Calculated properties

Task: estimate the PET-MAD-S 1.6 (machine-learned potential) result for CdHgSSe [R3m] (remark: without LO-TO splitting).
Answer: ω_max(Γ) 242 1/cm

Q: What does PET-OMAD-S (machine-learned potential) give for NbW3GeSi7 [I4mm] (remark: without LO-TO splitting)?
A: The ω_max(Γ) is 396 1/cm.

Q: What does SevenNet-0 (machine-learned potential) give for ordered Ta0.5Nb0.5O2 [Cmmm] (remark: without LO-TO splitting)?
A: The ω_max(Γ) is 601 1/cm.

Task: estimate the PBE result for PbCoNb [F-43m] (+4.5% isotropic strain within the (110) plane) (remark: without LO-TO splitting).
Answer: ω_max(Γ) 221 1/cm

Q: What does MACE-MPA-0 (machine-learned potential) give for ordered Cd0.5Zn0.5Te [P3m1] (uniaxial [11-20] strain of -3%) (remark: without LO-TO splitting)?
A: The ω_max(Γ) is 159 1/cm.

Q: What does PBEsol give for MoCrN2 [P-3m1] (remark: without LO-TO splitting)?
A: The ω_max(Γ) is 651 1/cm.

Task: estimate the MACE-MPA-0 (machine-learned potential) result for TlCaCl3 [Pm-3m] (on the lattice of CsCaCl3) (remark: without LO-TO splitting).
Answer: ω_max(Γ) 228 1/cm

Task: estimate the PET-OMat-S (machine-learned potential) result for Sc2CN [R-3m] (remark: without LO-TO splitting).
Answer: ω_max(Γ) 583 1/cm

Task: estimate the PET-OMat-S (machine-learned potential) result for Ga2BAs2Sb [Cm] (remark: without LO-TO splitting).
Answer: ω_max(Γ) 572 1/cm

As measured, AlN (F-43m) has a highest zone-centre phonon of 646 cm⁻¹ (film, infrared spectroscopic ellipsometry).
Task: estimate the MEAM (force field) result for wurtzite AlN ([0001] axis strained by +1.6%, remaining dimensions unchanged) (remark: without LO-TO splitting).
Answer: ω_max(Γ) 780 1/cm

Q: What does MACE-MPA-0 (machine-learned potential) give for YLaCO [R3m] (remark: without LO-TO splitting)?
A: The ω_max(Γ) is 462 1/cm.

Q: What does PBEsol give for Mg3SeTe2 [P3m1] (-0.5% isotropic strain within the (0001) plane) (remark: without LO-TO splitting)?
A: The ω_max(Γ) is 303 1/cm.